Experimentally, CoTe (P63/mmc) has a density of 8.77 g/cm³ (B8). With r²SCAN, we obtain for CoTe (cobalt(II) telluride) (P6₃/mmc, hexagonal) a density of 8.30 g/cm³, an energy above competing phases of 86 meV/atom, a cohesive energy of 3.54 eV/atom and a states at Fermi level of 0.31 per eV per atom.
With r²SCAN, we obtain for the (101̄3) surface plane of beta′-Mg₉Si₅ a work function of 3.46 eV.
With r²SCAN, we obtain for CuAu-ordered Ga₂AsP a shear modulus of 53 GPa and a Young's modulus of 130 GPa.
With G0W0@r2SCAN, we obtain for KMoO₂F (P3₁21, trigonal) (start: r²SCAN) a quasiparticle weight Z at the Fermi level by G0W0 from r2SCAN of 0.60, a narrowing of the bands at the Fermi level by G0W0 from r2SCAN of 6 % and an occupied bandwidth by G0W0 from r2SCAN of 1.45 eV.
With HSE06 with spin-orbit coupling, we obtain for Rb₂AuAs (Cmcm, orthorhombic) an excess of the least direct gap over the band gap by HSE06 with spin-orbit coupling of 0.00 eV and a narrowing of HSE06's band gap by spin-orbit coupling of 0.08 eV.
Calculations on the (010) surface plane of PbTb₅Te₅ (C2/m, monoclinic) with r2SCAN+rVV10 yield a work function of 3.64 eV.
With r2SCAN+rVV10, we obtain for CdMoSeO₆ (P2₁2₁2, orthorhombic) a volume of 13.2 Å³/atom.
With r²SCAN, we obtain for Sc₅Si₂S₃ (C2/m, monoclinic) (spin-orbit: if heavy) a resistivity at 300 K of a square wire 8 nm wide in r2SCAN, with any correction for spin-orbit coupling of 37.9 μΩ cm.
Calculations on BeBPS (R3m, rhombohedral) (temperature: 300) with Boltzmann equation in the hybrid HSE06 yield a mean lattice thermal conductivity at 300 K by the Boltzmann equation in HSE06 of 236.15 W/(m K), a lattice thermal conductivity in HSE06 at 300 K in the worst direction of 195.0 W/(m K), a ratio of the best direction's lattice thermal conductivity to the worst's at 300 K by the Boltzmann equation in HSE06 of 1.31, a mean width of the phonons, as a share of their frequency, at 300 K by the Boltzmann equation in HSE06 of 0.20 % and a share of the lattice thermal conductivity that is tunnelling between modes at 300 K by the Boltzmann equation in HSE06 of 0.05 %.
With perturbation theory (r2SCAN), we obtain for BaSnGeSbAs (R3m, rhombohedral) an electronic permittivity, as AMSET was given it of 26.5.
With PBEsol, we obtain for Lu₃Mg₂N₄ (R3̄m, rhombohedral) a magnetic moment of 0.00 μB/atom.
When Ca2CdAs2 (Cmc21) is measured, the band gap is 1.0 eV (UV/vis absorption). With HSE06, we obtain for Ca₂CdAs₂ (Cmc2₁, orthorhombic) a computed least direct gap of 1.55 eV, a density of 4.43 g/cm³ and an energy above competing phases of -48 meV/atom.
With r2SCAN+rVV10, we obtain for Cs2NaInSb2 (Ibam) a density of 4.65 g/cm³, an energy above competing phases of -74 meV/atom and a cohesive energy of 2.47 eV/atom.
Calculations on Be₂GeSiP₄ (I4̄, tetragonal) with r²SCAN yield a bulk modulus of 95 GPa.
With r2SCAN+rVV10, we obtain for Rb₃LiBr₄ (C2/m, monoclinic) a formation energy of -1.91 eV/atom.
With r2SCAN+rVV10, we obtain for CuHg (Pm-3m) a formation energy of 0.15 eV/atom.
With r2SCAN with the gap of HSE06, with independent particles, we obtain for LiYGe₂Se₄ (Cm, monoclinic) a highest principal refractive index at 1310 nm of 4.13.
With r²SCAN, we obtain for Li₂Mn₂N₃ (C2/m, monoclinic) a formation energy of -0.54 eV/atom.
Calculations on Nb₂Co₂InBi (I4̄2d, tetragonal) with r2SCAN+rVV10 yield a volume of 17.7 Å³/atom.
Calculations on BiTeCl (bismuth tellurochloride) (P6₃mc, hexagonal) with HSE06 yield a density-of-states mass of the electrons in HSE06 of 0.35 mₑ, a complexity factor of the electrons in HSE06 of 1.6, an electron mass in HSE06, in the lightest direction of 0.19 mₑ, an electron mass in HSE06, in the heaviest direction of 0.98 mₑ, a least vertical distance from the electrons' band to the next, near its edge, in HSE06 of 0.11 eV and an assured complexity factor of the electrons in HSE06 of 1.6.
Calculations on Sr₃WO₆ (tristrontium tungstate) (P2₁/c, monoclinic) with r²SCAN yield a shear modulus of 54 GPa and a Young's modulus of 137 GPa.
Calculations on CuSbTeSe (P3m1, trigonal) with an independent-particle absorption spectrum (r2SCAN, shifted to HSE06's gap) yield a computed height of the onset of absorption above the band gap of 0.14 eV, a birefringence at 589 nm of 1.015 and a refractive index at 589 nm of 4.11.
Calculations on BaWO₃F₂ (P2₁, monoclinic) with HSE06 yield a magnetic moment of 0.00 μB/atom.
With HSE06+D3, we obtain for BiSbOSe2 (C2/m) a computed band gap of 1.20 eV.